{"compound": "ordered Cd0.8Zn0.2Te", "space_group": "I-4", "observed": "Cd0.8Zn0.2Te (alloy, F-43m): band gap = 1.57 eV (300 K, optical transmission cut-on)", "method": "HSE06", "theoretical band gap [eV]": 1.63}
{"compound": "Ga2SnTe", "space_group": "I-42d", "method": "HSE06", "theoretical band gap [eV]": 0.57}
{"compound": "In3AsSe6", "space_group": "Pm", "method": "HSE06", "theoretical band gap [eV]": 1.13}
{"compound": "Zr3GeN", "space_group": "Cmcm", "method": "HSE06", "theoretical band gap [eV]": 0.00}
{"compound": "NiPt15Si8", "space_group": "I-4m2", "method": "r²SCAN", "theoretical band gap [eV]": 0.00}
{"compound": "ordered ZnGe0.5Si0.5N2", "space_group": "Pmn21", "method": "HSE06", "theoretical band gap [eV]": 3.49}
{"compound": "magnesium hafnate (MgHfO3)", "space_group": "R3c", "method": "evGW0", "theoretical band gap [eV]": 7.97}
{"compound": "HfAl2", "space_group": "Fd-3m", "method": "r²SCAN", "theoretical band gap [eV]": 0.00}
{"compound": "Sc2TiO5", "space_group": "Cmc21", "method": "an optimally tuned hybrid", "theoretical band gap [eV]": 5.61}
{"compound": "HgIn2O4", "space_group": "Fd-3m", "method": "HSE06", "theoretical band gap [eV]": 1.66}
{"compound": "Ba2BiInS5", "space_group": "Cmc21", "observed": "optical gap = 1.55 eV (powder, 298 K, diffuse reflectance)", "method": "HSE06", "theoretical band gap [eV]": 2.27}
{"compound": "SrPd2Bi2", "space_group": "P21/m", "observed": "SrPd2Bi2 (CaBe2Ge2 type, P4/nmm): band gap = 0 eV (a metal, no gap)", "method": "HSE06 with spin-orbit coupling", "theoretical band gap [eV]": 0.00}
{"compound": "Rb2Pb2Ge2O7", "space_group": "P-3m1", "method": "DD-r²SCANH with spin-orbit coupling", "theoretical band gap [eV]": 5.33}
{"compound": "CdZn2Te3", "space_group": "Cc", "method": "HSE06", "theoretical band gap [eV]": 1.89}
{"compound": "Bi2(SeO3)2(SeO4)", "space_group": "C2/c", "method": "HSE06", "theoretical band gap [eV]": 4.99}
{"compound": "trigonal GST-225", "observed": "optical gap = 0.5 eV (hexagonal)", "method": "r²SCAN+rVV10", "theoretical band gap [eV]": 0.30}
{"compound": "InSiTe3", "space_group": "P-31m", "method": "HSE06 with spin-orbit coupling", "theoretical band gap [eV]": 0.81}
{"compound": "lithium hexafluoroplatinate(IV) (Li2PtF6)", "space_group": "P42/mnm", "method": "r²SCAN+rVV10", "theoretical band gap [eV]": 3.10}
{"compound": "Ag3ScCl6", "space_group": "R-3", "method": "DD-r²SCANH with spin-orbit coupling", "theoretical band gap [eV]": 5.27}
{"compound": "MnRh2Te4", "space_group": "C2/m", "method": "r²SCAN+rVV10", "theoretical band gap [eV]": 0.00}
{"compound": "ordered Ta0.5Nb1.5Se", "space_group": "C2/m", "method": "HSE06 with spin-orbit coupling", "theoretical band gap [eV]": 0.00}
{"compound": "Cu2MgSiS4", "space_group": "Pmn21", "observed": "band gap = 3.2 eV (powder, UV/Vis/NIR diffuse reflectance)", "method": "HSE06", "theoretical band gap [eV]": 3.07}
{"compound": "ZrSn4O10", "space_group": "P-1", "method": "DD-r²SCANH with spin-orbit coupling", "theoretical band gap [eV]": 4.79}
{"compound": "Nb5Te4", "space_group": "I4/m", "method": "r²SCAN", "theoretical band gap [eV]": 0.00}
{"compound": "AsTe", "space_group": "Fm-3m", "method": "r²SCAN", "theoretical band gap [eV]": 0.00}
{"compound": "TlAg3Ga20S32", "space_group": "I-42m", "method": "HSE06", "theoretical band gap [eV]": 1.88}
{"compound": "Si8Te7Se", "space_group": "R3m", "method": "HSE06", "remark": "without spin-orbit coupling", "theoretical band gap [eV]": 0.10}
{"compound": "Ag7MgCd4Ge4S16", "space_group": "P1", "method": "r²SCANh", "theoretical band gap [eV]": 0.00}
{"compound": "tetragonal lead(II) tungstate", "observed": "band gap = 4.7 eV (thermoluminescence and photocurrent)", "method": "HSE06", "theoretical band gap [eV]": 4.31}
{"compound": "wurtzite indium(III) phosphide", "system": "start: r²SCAN", "observed": "InP (P63mc): band gap = 1.42 eV (nanostructure, 300 K, photoluminescence)", "method": "GW (G₀W₀@r²SCAN)", "theoretical band gap [eV]": 1.71}
{"compound": "BaMgSbF", "space_group": "P4/nmm", "method": "HSE06", "theoretical band gap [eV]": 1.75}
{"compound": "orthorhombic lanthanum chromium oxide", "observed": "optical gap = 3.4 eV (orthorhombic, optical measurement)", "method": "HSE06", "theoretical band gap [eV]": 4.41}